How well do first-principles methods describe layered Cs3Sb2I9?

Highest zone-center phonon (calculated without LO-TO splitting): lab: 166.3 cm⁻¹ (layered polymorph, powder, 300 K, Raman spectroscopy) | calculated: PBE 157.7 cm⁻¹
Lattice constant c: lab: 10.386 Å; 10.39 Å (diffraction) | calculated: vdW-DF2 10.79 Å; RPBE 11.22 Å; PBE 10.64 Å; PBEsol 10.3 Å; r2SCAN+D4 10.44 Å; SCAN 10.46 Å; BEEF-vdW 10.78 Å; LDA 10.1 Å; HSE06 10.47 Å; r2SCAN0 10.48 Å; r²SCAN 10.51 Å; optB86b-vdW 10.36 Å; PBE0 10.56 Å; MS2 10.5 Å